Simulation summary

We ran HSE06@PBE on trigonal ZnMgO2 [No. 164] (+2.4% uniaxial strain along [11-20], other dimensions held) and found that its calculated minimum direct energy gap is 3.622 eV. When ZnMgO2 (alloy, P63mc) is measured, the band gap is 4.5 eV (film).

When orthorhombic aluminum orthotantalate (AlTaO4) [No. 60] (+1% biaxial strain in the (001) plane) is calculated with PET-MAD-S 1.6 (machine-learned potential), the strain energy is 2.673 meV per atom and the ⟨σ∥⟩ (tension positive) is 4.237 GPa.

We ran GGA-PBE on rhombohedral PdPtSi4 [No. 166] (on the lattice of PtPdNi4) and found that its average nearest-neighbor distance is 2.374 Å and its average distance from the Si site to its 8 nearest neighbors is 2.495 Å.

When In4P2AsSb [R3m] is calculated with GGA-PBE, the calculated density is 5.033 g/cm3, the average nearest-neighbor distance is 2.633 Å, the a-axis lattice constant is 4.369 Å, the c is 42.99 Å and the average distance from the In site to its 4 nearest neighbors is 2.682 Å.

We ran r²SCAN on rhombohedral Ni2PdFe [No. 160] (-3% uniaxial strain along [0001], other dimensions held) and found that its total magnetic moment per atom is 1.2 μB per atom.

We ran rev-vdW-DF2 on hexagonal WNbTe4 [No. 187] (-1% biaxial strain in the (0001) plane) and found that its volume per atom is 26 Å³/atom.

When rock-salt HfC [Fm-3m] (+1% biaxial strain in the (110) plane) is calculated with WC, the DOS near EF (about ±0.2 eV) is 0.145 states/eV per atom.

When MgZn2O3 [P63mc] is calculated with GGA-PBEsol, the total-energy difference E − E_P3m1 is 0.28 meV per atom.

We ran GGA-PBE on EuGe2-type barium silicide (-4.5% biaxial strain in the (0001) plane) and found that its out-of-plane strain normal to (0001) is 3.508 %.

When Ti2Mo3Ni [P3m1] (at 2.5 GPa) is calculated with GGA-PBEsol, the a-axis lattice constant is 2.717 Å, the c is 13.82 Å, the calculated density is 8.311 g/cm3, the average nearest-neighbor distance is 2.646 Å, the shortest Mo–neighbor distance in the first coordination shell is 2.625 Å and the maximum first-shell bond length around molybdenum is 2.905 Å.

We ran GGA-PBEsol on trigonal Cu5Co [No. 164] and found that its DOS near EF (about ±0.2 eV) is 0.528 states/eV per atom, its spin polarization near EF is -39.90 % and its largest on-site spin moment is 1.558 Bohr magnetons.

We ran rev-vdW-DF2 on Sc2GeSb2Se7 [P-3m1] and found that its volume per atom is 25 Å³/atom.

We ran AM05 on fluorite calcium difluoride and found that its volume per atom is 13 Å³/atom. Measurements on it find a volume of 13.50 Å³/atom (100 K, diffraction).

When rock-salt indium mononitride is calculated with r²SCAN, the Poisson's ratio νH in the Hill approximation is 0.259, the vL (polycrystal) is 6.232 km s⁻¹, the transverse elastic wave velocity in the polycrystal is 3.553 km s⁻¹ and the elastic Debye temperature θD is 504.3 K. Measurements on InN (wurtzite, P63mc) find a Debye temperature of 660 K (calorimetric, calorimetry).

We ran GGA-PBEsol on CuPt-ordered GaAlAs2 [R3m] and found that its calculated bandgap energy is 0.8 eV.

We ran PBE0 on orthorhombic Sr2K5P3 [No. 69] and found that its calculated minimum direct energy gap is 1.672 eV.

We ran GGA-PBE on trigonal In2AuSb2 [No. 164] (remark: doubtful) and found that its DOS near EF (about ±0.2 eV) is 0.501 states/eV per atom.

When orthorhombic Ni14Ca5B10 [No. 69] is calculated with GGA-PBE, the volume per atom is 11 Å³/atom.

When trigonal CoMnTl2Br6 [No. 164] is calculated with PET-OMat-S (machine-learned potential), the enthalpy of formation is -0.8 eV atom⁻¹.

When C14 Os2Zr (at 1.5 GPa) is calculated with GGA-PBE, the calculated bandgap energy is 0.0 eV. In the lab, Os2Zr (P63/mmc) at ambient pressure shows a band gap of 0 eV (a metal, no gap).

We ran GGA-PBEsol on ThFe2 [Fd-3m] and found that its calculated density is 12.02 g/cm3, its average nearest-neighbor distance is 2.708 Å, its a-axis lattice constant is 7.243 Å and its average distance from the Fe site to its 6 nearest neighbors is 2.561 Å.

We ran r²SCAN on hexagonal VMoSe4 [No. 187] and found that its DOS near EF (about ±0.2 eV) is 0.083 states/eV per atom, its spin polarization near EF is -42.65 % and its largest on-site spin moment is 1.092 Bohr magnetons.

We ran PBEsol+U+D3(BJ) on monoclinic Cu5Li3O4 [No. 5] (on the lattice of In3Cu5O4) (remark: doubtful: a control may not isolate what it is meant to, or may not be quite as described) and found that its calculated minimum direct energy gap is 1.536 eV.

When a 2D sheet of bismuth(III) chloride (BiCl3) (-1.6% uniaxial strain in its plane, at right angles to a shortest lattice vector) is calculated with revPBE, the electron band mass is 0.82 m₀.

We ran GGA-PBEsol on tetragonal Zn2MnLa [No. 123] and found that its total magnetic moment per atom is 0.8 μB per atom.

When defect chalcopyrite In2HgTe4 [No. 82] is calculated with GGA-PBEsol, the electron band mass is 0.06 m₀.

We ran GGA-PBE on NbSi2O6 [C222] and found that its frequency of the lowest Γ-point optical mode (negative values denote imaginary frequencies) is 39.16 cm-1.

When tetragonal AlGe2TaO6 [No. 123] is calculated with GGA-PBEsol, the volume per atom is 11 Å³/atom.

We ran LAK on tetragonal zirconium orthogermanate (ZrGeO4) [No. 115] and found that its electron band mass is 0.31 m₀.

We ran GGA-PBE on tetragonal VTiO4 [No. 119] (+2.25% shear strain between [110] and [001]) and found that its total magnetic moment per atom is 0.2 μB per atom.

We ran MACE-MPA-0 (machine-learned potential) on rhombohedral Al3Ag [No. 166] and found that its enthalpy of formation is 0.0 eV atom⁻¹.

When hexagonal Pt6RhIr [No. 187] (-3.6% biaxial strain in the (0001) plane, other dimensions held) is calculated with r²SCAN, the average nearest-neighbor distance is 2.624 Å, the shortest Rh–neighbor distance in the first coordination shell is 2.634 Å and the maximum first-shell bond length around rhodium is 2.779 Å.